Calculated properties

compound & symmetry & case & method & remark & result & expt. \\
\hline
Fe2Zr3Si4 & C2/m & Ti substituting for Zr (13-fold site), 1 in 9 & SOGGA & - & energy of substitution 0.4 eV & - \\
L12 PtNi3 & - & Sc substituting for Pt, site fraction 1/8 & PBEsol & - & lattice parameter along the a axis 3.606 angstrom; average bond length at the dopant site (12 nearest neighbors) 2.567 angstrom; relative variation of the volume per atom 0.461 % & - \\
CdHg3Te4 & P-4m2 & Ga substituting for Hg (site 2 of 2), site fraction 1/12 & LDA & - & energy of substitution 0.2 eV & - \\
Ti5Ir6Zn(001) & Immm & 6.2 Å thick & HSE12s & - & theoretical energy gap 0.0 eV & - \\
Ba3YSb3 & C2/c & neutral Sb-site vacancy (next to 6 Ba and 1 Y), 28-atom cell, chemical potentials of the pure elements & PBEsol & - & ΔEf 2.9 eV & - \\
Ta2W3 & - & slab cut parallel to the (001) plane, approx. thickness: 8 Å, orientation: {100} (parent cubic basis) & PBEsol & - & theoretical energy gap 0.0 eV & - \\
Mg2Au4Sn & C2/m & Ga substituting for Au (next to 8 Au and 6 Mg), site fraction 1/24 & vdW-DF2 & - & DOS near EF (about ±0.4 eV) 0.277 states/eV per atom & - \\
HfRhSi & Pnma & - & PET-OMat-S (machine-learned potential) & - & ΔEf -1.1 eV/atom & - \\
TiVCoAl & F-43m & - & TASK & doubtful & maximum local spin moment 2.658 μB & - \\
SrMg2Rh2 & I4/mmm & neutral H interstitial defect, 25-site supercell & optB88-vdW & - & DOS near EF (about ±0.4 eV) 0.422 states/eV per atom & - \\
zinc molybdate (ZnMoO4) & C2/m & neutral Mo-site vacancy (site 2 of 2), 24-site supercell & MS-B86bl & - & theoretical largest eigenvalue gap in the neighborhood of the Fermi level 2.860 eV; theoretical energy gap between occupied and unoccupied states 2.860 eV & ZnMoO4 (P2/c): optical gap = 3.17 eV (at an unstated temperature, by optical absorption, on a powder of microcrystals) \\
Cd2Hg2SSe3(11-20) & P3m1 & 6.4 Å thick & r2SCAN & - & ionisation energy 6.0 eV & - \\
K2CdSbH & P21/m & (100) surface, 14.1 Å film & PBEsol & - & E_vac − E_CBM 1.2 eV & - \\
HfPtS2Se2 & P3m1 & neutral S vacancy (next to 3 Pt), 24-atom cell & M06-SX & - & theoretical largest eigenvalue gap in the neighborhood of the Fermi level 0.332 eV; theoretical energy gap between occupied and unoccupied states 0.332 eV & - \\
Mn7As3P & Amm2 & - & r2SCAN & - & ΔEf -0.3 eV/atom & - \\
In2GaTe3 & I4/mmm & - & LDA & - & DOS near EF (about ±0.2 eV) 0.454 states/eV per atom & - \\
InAu2SbBi2 & R3m & (11-20) surface, 4.7 Å film & BLYP & - & E_surf 0.2 J m⁻² & - \\
CaIrIn4 & Pmma & - & r2SCAN & - & DOS near EF (about ±0.4 eV) 0.248 states/eV per atom & - \\
Al2NP(110) & Pmc2_1 & 15.1 Å thick & PBEsol & - & ionisation energy 5.3 eV & - \\
Au3Ag7 & P-1 & Ni substituting for Au (next to 10 Ag and 2 Au), 1 in 9 & PET-OMat-S (machine-learned potential) & - & energy of substitution 0.9 eV & - \\
Pt3ZrTeSe7 & P3m1 & neutral Pt-site vacancy (site 3 of 3), 36-atom cell, chemical potentials of the pure elements & HSE06+D3(BJ) & doubtful: it includes the strain energy of another functional's geometry & ΔEf 3.2 eV & - \\
Y3Cu2Ag & P4/mmm & - & r2SCAN & - & mean atomic volume 22 Å^3/atom & - \\
Sc2AgGa2 & P4/mbm & - & r2SCAN & - & lattice parameter along the a axis 6.754 angstrom; cell length c 4.132 angstrom & - \\
tellurium (Te) & Pm-3m & (111) facet, 9.1 Å thick & HSE06 & - & work function 4.6 eV & Te (P3121): work function = 4.73 eV (approximate, photoelectric threshold) \\